compound, space group, system, theory, result, lab value
LuMn3O7Sr2, #47, -, PBE+U, lattice constant a 3.788 Å; lattice constant b 4.003 Å; lattice constant c 11.67 Å, -
hexagonal-diamond Ge, #194, +0.75% biaxial strain in the (0001) plane, PBEsol, lattice constant a 4.038 Å; lattice constant c 6.580 Å; density 5.193 g/cm³; mean distance to the nearest neighbour 2.469 Å; shortest distance from Ge to its first shell of neighbours 2.469 Å; longest distance from Ge to its first shell of neighbours 2.476 Å, "Ge (P63/mmc): a = 3.986, c = 6.577 Å (nanostructure, synchrotron X-ray diffraction); unstrained Ge (cubic, Fd-3m): density 5.323 g/cm³ (298 K)"
Nd2Ni2O5, #55, -, PBE+U, lattice constant a 5.758 Å; lattice constant b 9.928 Å; lattice constant c 3.933 Å, -
AlAs3Ga3P, #8, +1.6% biaxial strain in the (010) plane, r2SCAN, lattice constant a 13.38 Å; lattice constant b 3.942 Å; lattice constant c 6.984 Å; density 4.505 g/cm³; mean distance to the nearest neighbour 2.428 Å; shortest distance from As to its first shell of neighbours 2.447 Å, -
24R-CSi, -, -, PBEsol, lattice constant a 3.081 Å; lattice constant c 60.44 Å; density 3.216 g/cm³; mean distance to the nearest neighbour 1.887 Å; shortest distance from C to its first shell of neighbours 1.886 Å; longest distance from C to its first shell of neighbours 1.894 Å, "a = 3.08, c = 52.89 Å (21R); CSi (trigonal): density 3217 kg/m³ (293 K)"
AsIn3P2, #156, +0.75% biaxial strain in the (0001) plane, LDA, lattice constant a 4.197 Å; lattice constant c 10.16 Å; density 5.157 g/cm³; mean distance to the nearest neighbour 2.541 Å; shortest distance from As to its first shell of neighbours 2.587 Å; longest distance from As to its first shell of neighbours 2.604 Å, -
Al2Ga3InN6, #6, +2% uniaxial strain along [010], r2SCAN, lattice constant a 5.523 Å; lattice constant b 3.271 Å; lattice constant c 7.863 Å; density 5.400 g/cm³; mean distance to the nearest neighbour 1.927 Å; shortest distance from Al to its first shell of neighbours 1.884 Å, -
MgTe6Zn5, #25, -, PBEsol, lattice constant a 4.334 Å; lattice constant b 13.04 Å; lattice constant c 6.120 Å; density 5.363 g/cm³; mean distance to the nearest neighbour 2.640 Å, -
IrO6W, #123, +1.2% uniaxial strain along [001], r2SCAN, lattice constant a 5.348 Å; lattice constant c 3.821 Å; density 7.172 g/cm³; mean distance to the nearest neighbour 1.893 Å; shortest distance from W to its first shell of neighbours 1.886 Å; longest distance from W to its first shell of neighbours 1.911 Å, -
Ge2Si2Sn, #8, +0.5% biaxial strain in the (001) plane, r2SCAN, lattice constant a 13.52 Å; lattice constant b 4.084 Å; lattice constant c 9.968 Å; density 4.441 g/cm³; mean distance to the nearest neighbour 2.435 Å; shortest distance from Ge to its first shell of neighbours 2.395 Å, -
AsSb3SeTe5, #8, -, PBE+D3(BJ), lattice constant a 14.92 Å; lattice constant b 4.117 Å; lattice constant c 9.481 Å; density 6.613 g/cm³; mean distance to the nearest neighbour 2.797 Å; β of the conventional cell 93.80 °, -
EuFe2Ge2Mn2, #31, -, PBE+U, lattice constant a 3.978 Å; lattice constant b 7.033 Å; lattice constant c 7.908 Å, -
AlO3Sc, #155, at 8 GPa, PBEsol, lattice constant a 5.018 Å; lattice constant c 13.36 Å; density 4.102 g/cm³; mean distance to the nearest neighbour 1.932 Å, "AlO3Sc (perovskite, Pnma) at ambient pressure: density 4.28 g/cm³"
CGe3Si3Sn, #8, -1.5% uniaxial strain along [010], PBE, lattice constant a 12.75 Å; lattice constant b 3.732 Å; lattice constant c 6.834 Å; density 4.487 g/cm³; mean distance to the nearest neighbour 2.214 Å; shortest distance from Sn to its first shell of neighbours 2.265 Å, -
α-MoCl3, C2/m, -3.6% biaxial strain in the (001) plane, rVV10, lattice constant a 5.928 Å; lattice constant b 9.499 Å; lattice constant c 6.420 Å; density 3.885 g/cm³; mean distance to the nearest neighbour 2.423 Å; shortest distance from Cl to its first shell of neighbours 2.389 Å, "MoCl3 (C2/m): a = 6.112, b = 9.782, c = 6.315 Å (300 K, powder X-ray diffraction, on the paper's own axes); unstrained MoCl3 (α, C2/m): density 3.74 g/cm³"
O6Sb2W, #41, -, LDA, lattice constant a 5.290 Å; lattice constant b 16.57 Å; lattice constant c 5.368 Å; density 7.389 g/cm³; mean distance to the nearest neighbour 1.925 Å; shortest distance from W to its first shell of neighbours 1.800 Å, "O6Sb2W (tungstibite, P21212): density 6.9 g/cm³ (single crystal)"